First-principles data

Experimentally, GaAl3N4 (alloy, P63mc) has a band gap of 5.2 eV (film, doped, 295 K, photoluminescence). Calculations on GaAl3N4 (Amm2) with HSE yield a computed band gap of 4.4 eV. With r²SCAN, we obtain for Br3 Cl2 In4 Tl1 (C2/m) a highest zone-centre vibration of the computed cell of 121.6 cm⁻¹. Calculations on Cd2Zn3S2Te3 (R3m) (at 0.5 GPa) with MACE-MPA-0 (machine-learned potential) yield a volume of 28 Å³/atom. With HSE, we obtain for MnPt8 (I4/mmm) a net magnetic moment of 0.8 μB/atom. With HSE03, we obtain for Rh3 Ti1 (Pm-3m) (+3% uniaxial strain along [111]) a density of states within about 0.2 eV of the Fermi level of 0.670 states/eV per atom, a mean Fermi velocity of 5.138 10⁵ m/s, an energy relative to the unstrained cell of 16.25 meV/atom and a uniaxial stress, positive in tension of 12.31 GPa. Calculations on Hg5S3Te2 (Imm2) with r²SCAN yield a density of 7.637 g/cm³, a mean distance to the nearest neighbour of 2.613 Å, a lattice constant a of 4.370 Å, a lattice constant b of 21.88 Å, a lattice constant c of 6.159 Å and a mean distance from the Hg site to its 4 nearest neighbours of 2.683 Å. As measured, H2 Mg1 O2 (P-3m1) has a cohesive energy of 2005.9 kJ/mol (298 K). Calculations on H2 Mg1 O2 (Cm) with AFQMC yield a cohesive energy of 4.272 eV/atom. With r²SCAN, we obtain for Pb1 S1 Se1 Sn1 (R3m) (at 1.5 GPa) (remark: without LO-TO splitting) a highest zone-center phonon frequency of 234 cm-1. With HSE, we obtain for Pd2 Pt1 (Cmcm) (-4.5% uniaxial strain along [001]) a lowest optical phonon at the zone centre (negative if imaginary) of 93.31 cm⁻¹. With PET-OMat-S (machine-learned potential), we obtain for SnGeSi4 (Imm2) (at 1 GPa) a volume of 23 Å³/atom. With r²SCAN, we obtain for kotulskite (PdTe) (P63/mmc) (-0.75% uniaxial strain along [0001]) (remark: without LO-TO splitting) a highest zone-center phonon frequency of 173 cm-1. With r²SCAN, we obtain for Ca4 S4 Se1 Sr2 Te1 (C2) a mean electronic relative permittivity of 4.806 and a long-wavelength refractive index (mean over directions) of 2.192. With DFT-LDA, we obtain for Ca8 Ge1 P2 Sn1 (I4/mmm) a bulk modulus of 43 GPa. Calculations on ordered TiGe0.5Si1.5 (Pmm2) with HSE yield a formation energy of -0.3 eV/atom. With BLYP, we obtain for Al1 Nb1 O4 (P2/c) a mean electron effective mass of 1.51 m_e. With GGA-PBEsol, we obtain for Si2 Ti1 V1 (Immm) a lattice constant a of 3.418 Å, a lattice constant b of 4.222 Å, a lattice constant c of 7.431 Å, a density of 4.800 g/cm³ and a mean distance to the nearest neighbour of 2.517 Å. With HSE, we obtain for Au2 Ge2 Y1 (I4/mmm) (on the lattice of YPd2Ge2) (remark: without LO-TO splitting) a highest zone-center phonon frequency of 345 cm-1. As measured, In0.5Al0.5N (alloy, wurtzite, P63mc) has an optical gap of 2.56 eV (film, sputtered on sapphire, degenerate n-type 10^20-10^21 cm-3, Burstein-Moss shifted). Calculations on ordered In0.5Al0.5N (Pmn21) with DFT-LDA yield a computed band gap of 1.2 eV. Calculations on Ta1 Zn1 Zr1 (Imma) (on the lattice of ZrTaAl) with r²SCAN yield a computed band gap of 0.0 eV. With HSE, we obtain for Y4Pt3Pd (P4/mmm) an elastic constant C33 of 148.1 GPa, an elastic constant C44 of 36.16 GPa, a Poisson's ratio (Hill average) of 0.348, a longitudinal speed of sound in a polycrystal of 3.954 km/s, a transverse speed of sound in a polycrystal of 1.907 km/s and an elastic Debye temperature of 230.6 K. Calculations on Al2 Br8 Cd1 Zn1 (P1) (on the lattice of ZnCdAl2Cl8) with SevenNet-l3i5+D3(BJ) (machine-learned potential) yield a lowest optical phonon at the zone centre (negative if imaginary) of 32.43 cm⁻¹. With HSE, we obtain for Ge1 Si1 Sn1 Sr2 (Pm) (remark: without LO-TO splitting) a highest zone-center phonon frequency of 350 cm-1. With GGA-PBEsol, we obtain for Ag1 Ge1 In1 Te4 (I-4) a volume of 33 Å³/atom. Calculations on Ni1 Si4 Zr1 (R-3m) (on the lattice of TiNiSi4) with HSE yield a computed band gap of 0.0 eV. With BEEF-vdW, we obtain for HgBeS2 (Cm) a computed band gap of 1.1 eV. Calculations on Ba2 O3 Sr1 (Cmcm) (at 1.5 GPa) with PET-OMat-S (machine-learned potential) yield a volume of 20 Å³/atom. Calculations on Bi2 F8 Zn1 (C2/m) with SevenNet-l3i5 (machine-learned potential) yield a shear modulus (Hill average) of 25.92 GPa, a Young's modulus (Hill average) of 68.28 GPa, a Poisson's ratio (Hill average) of 0.317, a longitudinal speed of sound in a polycrystal of 3.875 km/s, a transverse speed of sound in a polycrystal of 2.005 km/s and an elastic Debye temperature of 271.7 K. With r²SCAN+rVV10, we obtain for Cd2 Ni3 Si1 (R-3m) (on the lattice of Mg2Ni3Si) a density of states within about 0.2 eV of the Fermi level of 0.376 states/eV per atom. Calculations on In1 O1 Y2 Zr1 (P4/mmm) with r²SCAN yield a lattice constant a of 4.839 Å, a lattice constant c of 4.403 Å, a density of 6.440 g/cm³ and a mean distance to the nearest neighbour of 2.503 Å. With r²SCAN, we obtain for O4 Pt1 Sr2 (Imma) a mean electron effective mass of 1.35 m_e. With GGA-PBEsol, we obtain for ordered ZnS0.5Se0.5 (I-42d) (+1% biaxial strain in the (110) plane, other dimensions held) an energy relative to the unstrained cell of 2.127 meV/atom and a mean in-plane stress, positive in tension of 1.612 GPa. With MACE-MPA-0 (machine-learned potential), we obtain for Pd1 Ti1 Zr1 (P4/nmm) (+1.6% biaxial strain in the (001) plane) an energy relative to the unstrained cell of 2.215 meV/atom and a mean in-plane stress, positive in tension of 1.146 GPa.